We ran MGGAC on the neutral point defect V_As (site 3 of 4) in In3Ga2As4Sb in Cm, #8 (30-atom cell) and found that its calculated largest eigenvalue gap in the neighborhood of the Fermi level is 0.907 eV and its calculated ε(lowest unoccupied) − ε(highest occupied) is 0.000 eV.
We ran HSE06 on the point defect P_Si (site 7 of 9) in Ge7Si9 in Cm, #8 (11.1% P) and found that its calculated largest eigenvalue gap in the neighborhood of the Fermi level is 0.495 eV and its calculated ε(lowest unoccupied) − ε(highest occupied) is 0.000 eV.
When the neutral point defect Li_i in cadmium pyrophosphate in P-1, #2 (44-atom cell) is calculated with LDA, the calculated largest eigenvalue gap in the neighborhood of the Fermi level is 2.798 eV and the calculated ε(lowest unoccupied) − ε(highest occupied) is 0.000 eV.
When a neutral S vacancy in HgZnSSe in R3m (28-atom cell) is calculated with r2SCAN, the calculated largest eigenvalue gap in the neighborhood of the Fermi level is 0.692 eV and the calculated ε(lowest unoccupied) − ε(highest occupied) is 0.692 eV.
We ran r2SCAN on Cs4LiNi5S8 (cesium lithium nickel sulfide) in Pm, #6 (close pair) (remark: doubtful: the moment doesn't fit the electron count, so bands are partly filled on this k-mesh) and found that its calculated largest eigenvalue gap in the neighborhood of the Fermi level is 0.734 eV and its calculated ε(lowest unoccupied) − ε(highest occupied) is 0.000 eV.
We ran r2SCAN on the point defect Ga_V in yttrium orthovanadate in I41/amd, #141 (1 in 8) and found that its calculated largest eigenvalue gap in the neighborhood of the Fermi level is 2.900 eV and its calculated ε(lowest unoccupied) − ε(highest occupied) is 0.000 eV. In the lab, undoped YVO4 (I41/amd) shows a band gap of 3.8 eV.
We ran HSE06 on the point defect Hf_Ta in M'-type gadolinium tantalate (12.5% Hf) and found that its calculated largest eigenvalue gap in the neighborhood of the Fermi level is 4.680 eV, its calculated ε(lowest unoccupied) − ε(highest occupied) is 0.734 eV, its total spin moment per cell is 55 μB and its maximum atom-resolved spin moment is 6.942 μB.
We ran HSE06 on the point defect Ge_As (site 5 of 6) in In3Ga4PAs6 in Cm, #8 (8.33% Ge) and found that its calculated largest eigenvalue gap in the neighborhood of the Fermi level is 0.377 eV and its calculated ε(lowest unoccupied) − ε(highest occupied) is 0.000 eV.
We ran DD-RSH-CAM on the point defect Pb_Al in yttrium orthoaluminate in Pnma, #62 (1 in 8) and found that its calculated largest eigenvalue gap in the neighborhood of the Fermi level is 3.070 eV, its calculated ε(lowest unoccupied) − ε(highest occupied) is 2.526 eV, its total spin moment per cell is 1 μB and its maximum atom-resolved spin moment is 0.356 μB.
We ran HISS on LuSb2O4Cl in P4/mmm, #123 and found that its calculated largest eigenvalue gap in the neighborhood of the Fermi level is 2.260 eV and its calculated ε(lowest unoccupied) − ε(highest occupied) is 2.260 eV.
When ScInAlN3 (scandium indium aluminum nitride) in C2/c, #15 is calculated with HSE06, the calculated largest eigenvalue gap in the neighborhood of the Fermi level is 3.126 eV and the calculated ε(lowest unoccupied) − ε(highest occupied) is 3.126 eV.
We ran HISS on the point defect Lu_Ba in barium zinc pyrophosphate in P-1, #2 (1 in 4) and found that its calculated largest eigenvalue gap in the neighborhood of the Fermi level is 4.191 eV, its calculated ε(lowest unoccupied) − ε(highest occupied) is 2.174 eV, its total spin moment per cell is 1 μB and its maximum atom-resolved spin moment is 0.105 μB.
We ran DD-PBE0 on Zn substituting for Mn in Ca3MnNiO6 in R-3c (1 in 4) (remark: not the ground state) and found that its calculated largest eigenvalue gap in the neighborhood of the Fermi level is 2.710 eV, its calculated ε(lowest unoccupied) − ε(highest occupied) is 0.804 eV, its total spin moment per cell is 19 μB and its maximum atom-resolved spin moment is 2.634 μB.
We ran r2SCAN on the point defect Sr_K (12-fold site) in Ruddlesden-Popper K3Zn2F7 (1 in 6) and found that its calculated largest eigenvalue gap in the neighborhood of the Fermi level is 4.708 eV and its calculated ε(lowest unoccupied) − ε(highest occupied) is 0.000 eV.
When the neutral point defect Fe_Al in Li2FeAlO4 (lithium iron aluminum oxide) in Pmn21, #31 (32-atom cell) is calculated with r2SCAN, the calculated largest eigenvalue gap in the neighborhood of the Fermi level is 1.770 eV and the calculated ε(lowest unoccupied) − ε(highest occupied) is 1.770 eV.
We ran rVV10 on the point defect Se_O (site 2 of 4) in SrBi2O4 (strontium bismuth oxide) in C2/m, #12 (1 in 16) and found that its calculated largest eigenvalue gap in the neighborhood of the Fermi level is 2.146 eV and its calculated ε(lowest unoccupied) − ε(highest occupied) is 2.146 eV.
When the point defect Hf_V in scheelite-type scandium vanadate (1 in 10) is calculated with HSE06, the calculated largest eigenvalue gap in the neighborhood of the Fermi level is 3.399 eV, the calculated ε(lowest unoccupied) − ε(highest occupied) is 0.070 eV, the total spin moment per cell is 1 μB and the maximum atom-resolved spin moment is 0.135 μB. When undoped ScVO4 (I41/amd) is measured, the optical gap is 3.49 eV (77 K, lowest band of the luminescence excitation spectrum).
We ran HSE06 on the neutral point defect V_Sb in In3AlAs2Sb2 in Amm2, #38 (32-atom cell) and found that its calculated largest eigenvalue gap in the neighborhood of the Fermi level is 0.225 eV and its calculated ε(lowest unoccupied) − ε(highest occupied) is 0.000 eV.
We ran optB88-vdW on W2RuSe4 (tungsten ruthenium selenide) in P-1, #2 and found that its calculated largest eigenvalue gap in the neighborhood of the Fermi level is 0.547 eV and its calculated ε(lowest unoccupied) − ε(highest occupied) is 0.547 eV.
When Ga4Al3P7 in Imm2 is calculated with r²SCAN+D3(BJ)-ATM, the calculated largest eigenvalue gap in the neighborhood of the Fermi level is 1.885 eV and the calculated ε(lowest unoccupied) − ε(highest occupied) is 1.885 eV.
When the neutral point defect V_O (site 2 of 5) in Cd5B3O9Cl in Cm, #8 (36-atom cell) is calculated with PBEsol, the calculated largest eigenvalue gap in the neighborhood of the Fermi level is 1.841 eV and the calculated ε(lowest unoccupied) − ε(highest occupied) is 1.841 eV.
We ran HSEsol on Ga2AlN3 (gallium aluminum nitride) in P3m1, #156 and found that its calculated largest eigenvalue gap in the neighborhood of the Fermi level is 3.699 eV and its calculated ε(lowest unoccupied) − ε(highest occupied) is 3.699 eV. In experiments on Ga2AlN3 (alloy, P63mc), the band gap is 4.09 eV (film, photoluminescence peak).
When the neutral point defect Y_Sc (site 2 of 2) in Y3Sc2In2N7 (yttrium scandium indium nitride) in R3m, #160 (42-atom cell) is calculated with GW (G0W0@PBEsol), the calculated largest eigenvalue gap in the neighborhood of the Fermi level is 1.592 eV and the calculated ε(lowest unoccupied) − ε(highest occupied) is 1.592 eV.
When the point defect Sn_Bi in Sr4PBiO in I4mm, #107 (1 in 5) is calculated with vdW-DF, the calculated largest eigenvalue gap in the neighborhood of the Fermi level is 1.125 eV and the calculated ε(lowest unoccupied) − ε(highest occupied) is 0.000 eV.